Simulation summary

compound  symmetry  functional  remark  result  expt.
In₂Ga₃AlN₆  P3m1  PBEsol  -  ρ_calc 7.409 g cm⁻³; average nearest-neighbor distance 2.142 angstrom; lattice parameter a 3.066 angstrom; length of lattice vector c 15.13 angstrom; ⟨d⟩ from the In site to its 6 NNs 2.279 angstrom  -
LiVNbO₄  P4₃22  PBEsol  not the ground state  ρ_calc 4.664 g cm⁻³; average nearest-neighbor distance 1.927 angstrom; lattice parameter a 5.976 angstrom; length of lattice vector c 8.565 angstrom; ⟨d⟩ from the V site to its 6 NNs 2.045 angstrom  -
Fe₂CoMn  P4/mmm  PBEsol  -  ρ_calc 8.650 g cm⁻³; average nearest-neighbor distance 2.412 angstrom; lattice parameter a 2.770 angstrom; length of lattice vector c 5.642 angstrom; ⟨d⟩ from the Mn site to its 14 NNs 2.571 angstrom  -
LiFeMn₂O₆  R3  PBEsol  -  ρ_calc 4.876 g cm⁻³; average nearest-neighbor distance 1.868 angstrom; lattice parameter a 4.845 angstrom; length of lattice vector c 13.50 angstrom; ⟨d⟩ from the Li site to its 3 NNs 1.960 angstrom  -
Sn₃Ta₃C₄Ge₂  P3m1  rev-vdW-DF2  -  ρ_calc 8.310 g cm⁻³; average nearest-neighbor distance 2.211 angstrom; lattice parameter a 3.392 angstrom; length of lattice vector c 21.91 angstrom; average Ta-site bond length (first coordination sphere) 2.067 angstrom  -
Ta2PtNiSi4  Pm  PBEsol  -  ρ_calc 10.40 g cm⁻³; average nearest-neighbor distance 2.378 angstrom; lattice parameter a 5.586 angstrom; length of lattice vector b 3.554 angstrom; length of lattice vector c 5.991 angstrom; β (conventional cell) 102.4 degrees  -
ilmenite-type LiNbO₃  -  LDA  -  ρ_calc 4.630 g cm⁻³; average nearest-neighbor distance 1.924 angstrom; lattice parameter a 5.148 angstrom; length of lattice vector c 13.86 angstrom; shortest Nb nearest-neighbor distance 1.881 angstrom  a = 5.212, c = 14.356 Å (powder, Powder X-ray Rietveld refinement); LiNbO3 (trigonal 3m, R3c): density = 4.64 g/cm³ (single crystal)
NaAu3S2  C2/m  r2SCAN  -  ρ_calc 8.049 g cm⁻³; average nearest-neighbor distance 2.412 angstrom; lattice parameter a 16.99 angstrom; length of lattice vector b 4.408 angstrom; length of lattice vector c 8.309 angstrom; β (conventional cell) 116.0 degrees  -